AuBi3 in P4/mmm was studied in optB88-vdW, where its D(E) averaged from about 0.2 eV below to about 0.2 eV above E_F equals 0.474 states/eV per atom. Within WC, Ga2AlInN2As2 in P3m1 is found to have a D(E) averaged from about 0.2 eV below to about 0.2 eV above E_F of 0.199 states/eV per atom. Within r²SCAN, AgCuAl2 in P-6m2, No. 187 (under biaxial strain of -1.5% in the (0001) plane, other dimensions fixed) is found to have a D(E) averaged from about 0.2 eV below to about 0.2 eV above E_F of 0.202 states/eV per atom and a mean biaxial stress (tension positive) of -4.448 GPa. yttrium hexaboride in Pm-3m, No. 221 (under biaxial strain of +2.25% in the (111) plane, other dimensions fixed) was studied in PBEsol, where its D(E) averaged from about 0.2 eV below to about 0.2 eV above E_F equals 0.126 states/eV per atom, its total energy per atom referenced to zero strain equals 10.50 meV per atom and its mean biaxial stress (tension positive) equals 7.791 GPa. Within optB88-vdW, TaHfSe4 in P2/m, No. 10 is found to have a D(E) averaged from about 0.2 eV below to about 0.2 eV above E_F of 0.359 states/eV per atom. In experiments on Pd (Fm-3m), the shear modulus is 43 GPa (polycrystal, 298 K, coarse-grained, ultrasonic), the Young's modulus is 112 GPa (in tension), the C11 is 234.1 GPa (0 K, low-temperature limit) and the C12 is 176.1 GPa (fcc). Within r²SCAN, palladium in Fm-3m, No. 225 is found to have a D(E) averaged from about 0.2 eV below to about 0.2 eV above E_F of 2.077 states/eV per atom, a ⟨v_F⟩ of 2.879 10⁵ m/s, a shear modulus (VRH average) of 41.23 GPa, an aggregate Young's modulus Y (VRH) of 115.2 GPa, a C11 of 216.4 GPa and a C12 of 170.7 GPa. ordered Sn0.625Si0.375 in P1, No. 1 (-0.8% (001) biaxial strain) was studied in LDA, where its D(E) averaged from about 0.2 eV below to about 0.2 eV above E_F equals 0.204 states/eV per atom, its total energy per atom referenced to zero strain equals 1.115 meV per atom and its mean biaxial stress (tension positive) equals -0.845 GPa. Co2Pd2Fe in R3m was studied in PBEsol, where its D(E) averaged from about 0.2 eV below to about 0.2 eV above E_F equals 0.982 states/eV per atom, its spin polarization P close to the Fermi level equals -60.20 % and its maximum site-projected spin moment equals 2.725 Bohr magnetons.